Formula; Symmetry; Case; Method; Cell volume per atom [Å3/atom]; observed
SiGe; P3m1, no. 156; -; PBE; 22.0; -
Sr2ZrTiO6; I4/m, no. 87; -; PBEsol; 12.7; -
BaSrRu2O6; P4/mmm, no. 123; -; PBE; 12.9; -
GaB2Sb2P; Amm2, no. 38; -; rVV10; 23.5; -
cubic NbC; -; -; PET-MAD-S 1.6 (machine-learned potential); 11.4; volume 11.16 Å³/atom (diffraction)
Pb4SnSe5; I4/mmm, no. 139; under biaxial strain of -3% in the (001) plane; GFN1-xTB (tight binding); 23.8; -
CdHgS2; P-4m2, no. 115; under biaxial strain of -1.5% in the (001) plane; MACE-MPA-0 (machine-learned potential); 26.5; -
Cd2Hg5Te7; R3m, no. 160; -; PET-MAD-S 1.6 (machine-learned potential); 35.4; -